RbBS3 [P21/c] by r2SCAN+D3(BJ) => volume 23.0 Å³ per atom [measured: volume = 23.33 Å³/atom (diffraction)]
Cd4MgS3Te2 [Cm] by r2SCAN meta-GGA => hole mass (harmonic mean over directions) 0.347 m_e
Al4RhIr2Ti [R-3m], (11-20) surface plane, film 8.5 angstroms in thickness by HISS (remark: not the ground state; doubtful) => largest spin moment on one atom 0.863 μB
CaWO4 [I41/a], Mn substituting for Ca, 12.5% Mn by r2SCAN+rVV10 => net spin moment of the cell 5 μB, largest spin moment on one atom 4.569 μB
NiGeO3 [R-3], (0001) surface, 18.2 Å film by vdW-DF-cx => ionization potential 4.95 eV
TiRh4Al5 [P4/mmm], (110) surface, 6.3 Å film by HISS => work function 4.51 eV
Al2In3Sb5 [I-4m2], (100) surface plane, film 9.0 angstroms in thickness by HSE06 hybrid DFT => calculated smallest direct gap 1.361 eV
cubic spinel In2CdO4 by r2SCAN+D3(BJ) => calculated widest gap near the Fermi level 1.604 eV, calculated gap between filled and empty levels 1.604 eV